HSE06 gives zircon-type scandium orthovanadate (space group I41/amd, no. 141) (+3% equibiaxial strain in (001)) a volume per atom of 12.2 Å^3/atom. Measurements on unstrained ScVO4 (I41/amd) find a volume of 11.72 Å³/atom (diffraction).
HSE06+D3 predicts that C7H8Cl2O4 (space group C2) (at 8 GPa) has a volume per atom of 8.6 Å^3/atom. Experiment gives C7H8Cl2O4 (C2) at ambient pressure a volume of 11.42 Å³/atom (100 K, diffraction).
r2SCAN gives Pb3CdS4 (space group P4/mmm, no. 123) (P4mm atomic arrangement) a volume per atom of 25.2 Å^3/atom.
HSE06 gives WAs (space group I41md, no. 109) a volume per atom of 16.0 Å^3/atom.
PET-MAD-S 1.6 (machine-learned potential) predicts that YPdGeSi (space group Cmcm, no. 63) (+0.5% equibiaxial strain in (010)) has a volume per atom of 18.6 Å^3/atom.
rev-vdW-DF2 predicts that HfSSe (space group P63mc, no. 186) has a volume per atom of 23.4 Å^3/atom.
HSE06 gives Mn4Ni5 (space group I4/mmm, no. 139) (remark: not the ground state) a volume per atom of 13.0 Å^3/atom.
r2SCAN gives Hf15Co (space group Cmmm) a volume per atom of 21.4 Å^3/atom.
WC gives Zn2GaBiO6 (space group R3, no. 146) a volume per atom of 11.1 Å^3/atom.
PET-MAD-S 1.6 (machine-learned potential) predicts that Si4GeSn3 (space group P3m1) (+0.8% biaxial strain in the (0001) plane) has a volume per atom of 26.2 Å^3/atom.
N12 gives Ti3SnN (space group Cmcm, no. 63) a volume per atom of 14.5 Å^3/atom.
HSE06 gives CaPt6B2 (space group P6/mmm) (at 1.5 GPa) a volume per atom of 16.1 Å^3/atom.
HISS gives Nb2NiSb (space group P21/m) a volume per atom of 16.9 Å^3/atom.
SevenNet-0 (machine-learned potential) gives HfZr2C2 (space group Immm, no. 71) a volume per atom of 15.7 Å^3/atom.
PBEsol predicts that Mg5MnPt6 (space group Immm, no. 71) (remark: not the ground state) has a volume per atom of 15.1 Å^3/atom.
SevenNet-0 (machine-learned potential) predicts that RbNaIrF6 (space group P312, no. 149) has a volume per atom of 19.1 Å^3/atom.
MACE-MPA-0+D3(BJ) (machine-learned potential) predicts that Cd2Hg2STe3 (space group P3m1, no. 156) has a volume per atom of 32.9 Å^3/atom.
HSE06 predicts that Sn2Si4C5Ge (space group Pmm2, no. 25) (external pressure of 10 GPa) has a volume per atom of 12.6 Å^3/atom.
PBEsol predicts that Pt2Ag5Au5 (space group Pmmm) (-2% uniaxial strain along [010]) has a volume per atom of 16.4 Å^3/atom.
PBEsol gives SrCaZn4Al4N8 (space group P1) a volume per atom of 11.8 Å^3/atom.
HSE06+D3 predicts that C8H6Te2 (space group P21/c) (at 0.5 GPa) has a volume per atom of 13.3 Å^3/atom.
r2SCAN gives SbTeSe3 (space group P21/m, no. 11) (external pressure of 1.5 GPa) (remark: doubtful: the cell's symmetry or starting geometry may have kept it from a lower structure) a volume per atom of 29.0 Å^3/atom.
optB88-vdW gives MgIrRhAl (space group F-43m, no. 216) (+2% equibiaxial strain in (001)) a volume per atom of 14.7 Å^3/atom.
PET-OMat-S (machine-learned potential) predicts that Zr4NiPdP2 (space group Pm, no. 6) has a volume per atom of 17.5 Å^3/atom.
PBEsol predicts that Co3Ag2Cu2 (space group I4mm, no. 107) has a volume per atom of 12.5 Å^3/atom.
r2SCAN predicts that BaMg2Si2O7 (space group C2/c, no. 15) (+1% strain applied along the [100] axis) has a volume per atom of 13.2 Å^3/atom. When unstrained BaMg2Si2O7 (C2/c) is measured, the volume is 13.19 Å³/atom (diffraction).
SevenNet-l3i5 (machine-learned potential) predicts that Ga4P2AsSb (space group P3m1, no. 156) (+3% equibiaxial strain in (0001)) has a volume per atom of 24.5 Å^3/atom.
PBEsol predicts that FeCo3Si2 (space group Cm, no. 8) (ordered Cm structure with 38% unlike-atom pairs) has a volume per atom of 10.5 Å^3/atom.
MACE-MPA-0 (machine-learned potential) gives KLiSn4Cl10 (space group I422, no. 97) a volume per atom of 29.0 Å^3/atom.
PET-OMat-S (machine-learned potential) gives La3CuPbS7 (space group P63, no. 173) a volume per atom of 24.2 Å^3/atom.
PBEsol predicts that Ti5W3CN3 (space group Imm2, no. 44) (external pressure of 4 GPa) has a volume per atom of 12.0 Å^3/atom.
CHGNet 0.3.0 (machine-learned potential) gives GdPd2Si2 (space group I4/mmm, no. 139) (-1.5% strain applied along the [001] axis) a volume per atom of 17.4 Å^3/atom.